crystal	space group	case	theory	remark	result	measured
PbHgCu2Se2Te2	Fmm2	-	HSE	-	density of states within about 0.2 eV of the Fermi level 0.099 states/eV per atom	-
In4ZnN4S	R3m	+2% equibiaxial strain in (0001)	GGA-PBEsol	-	lowest optical phonon at the zone centre (negative if imaginary) 43.69 cm⁻¹	-
Al4InNAs4	Imm2	-	GGA-PBEsol	-	transverse speed of sound in a polycrystal 3.098 km/s; elastic Debye temperature 373.5 K	-
Nb2Li2Se3O	P3m1	-	LDA	-	lowest optical phonon at the zone centre (negative if imaginary) -71.04 cm⁻¹; mean electronic relative permittivity 12.15; long-wavelength refractive index (mean over directions) 3.486	-
Ge2As2S2Te3	R3m	-	OFR2	doubtful: it includes the strain energy of another functional's geometry	formation energy 0.0 eV/atom	-
Rb2KTlI4	P2/m	+2.4% uniaxial strain along [100]	r²SCAN	without LO-TO splitting	highest zone-center phonon frequency 108 cm-1	-
TiZn	P4/nmm	-	HSE	-	density of states within about 0.2 eV of the Fermi level 0.720 states/eV per atom; mean Fermi velocity 2.999 10⁵ m/s	-
Y2NBi	P4/nmm	-2% equibiaxial strain in (110)	r2SCAN+SOC	-	density of states within about 0.2 eV of the Fermi level 0.074 states/eV per atom; energy relative to the unstrained cell 11.49 meV/atom; mean in-plane stress, positive in tension -4.126 GPa	-
CuYTe2	P3m1	-	r²SCAN	-	lowest optical phonon at the zone centre (negative if imaginary) 68.91 cm⁻¹	-
Al4RuNbTi2	Pmmm	-	r²SCAN	-	formation energy -0.5 eV/atom	-
SnInCu10	C2/m	-2.4% equibiaxial strain in (010)	HSE	-	calculated band gap 0.0 eV	-
Ag2Rb2SeTe	P-6m2	-	MACE-MPA-0 (machine-learned potential)	-	volume 34 Å³/atom	-
YCu2ScO4	P-3m1	at the lattice parameters of ScCu2InO4	HSE	-	calculated band gap 3.7 eV	-
GaInCdSe2Te2	C2	at a pressure of 1 GPa	AK13	-	mean electronic relative permittivity 6.503; long-wavelength refractive index (mean over directions) 2.550	-
Ir	I4/mmm	-	GGA-PBEsol	-	volume 15 Å³/atom	Ir (Fm-3m): volume 14.15 Å³/atom (diffraction)
Mo2WS4Te2	Cm	-	AK13	-	hole mass (harmonic mean over directions) 1.056 m_e	-
MgNaRbO2	C2/c	-	GGA-PBEsol	-	static dielectric constant 13	-
chalcopyrite NaPN2	-	-	GGA-PBEsol	-	static dielectric constant 10	-
Zr3NbN4	Pmm2	-	GGA-PBEsol	-	volume 11 Å³/atom	-
CsRbCaFI3	Imm2	-	GGA-PBEsol	-	mean electron effective mass 0.34 m_e	-
ScLuB2O6	R-3	-	PET-OMAD-S (machine-learned potential)	-	transverse speed of sound in a polycrystal 3.094 km/s; elastic Debye temperature 468.2 K	-
CaAgKSeS	P-1	-	PET-MAD-S 1.6 (machine-learned potential)	-	lowest optical phonon at the zone centre (negative if imaginary) 37.54 cm⁻¹	-
Mo2TaN3	R32	-	r²SCAN	-	calculated band gap 0.0 eV	-
InTiGa2	P4/mmm	-	GGA-PBEsol	without LO-TO splitting	highest zone-center phonon frequency 224 cm-1	-
VPdNi2Ge2	P4mm	at 10 GPa	LDA	-	volume 12 Å³/atom	-
Hf3Te2SeH3I3	Cm	-	HSEsol	-	calculated band gap 2.1 eV	-
SnY2La4SiC2	I4/mmm	-	HSE	-	calculated band gap 0.0 eV	-
BaPbTi2O6	Pmm2	-	r²SCAN	-	calculated band gap 2.4 eV	-
CuAg2Mg	I4/mmm	+2.4% equibiaxial strain in (110)	vdW-DF3-opt1	-	volume 16 Å³/atom	-
Sn2CaS3	I4/mmm	-	HSE	-	lattice constant a 4.082 Å; lattice constant c 17.42 Å; density 4.275 g/cm³; mean distance to the nearest neighbour 2.854 Å	-
CdSrAsI	R-3m	-	TASK	-	mean electron effective mass 0.17 m_e	-
Ag2O	Pnma	-	LDA	-	calculated band gap 0.0 eV	Ag2O (Pn-3m): band gap 1.4 eV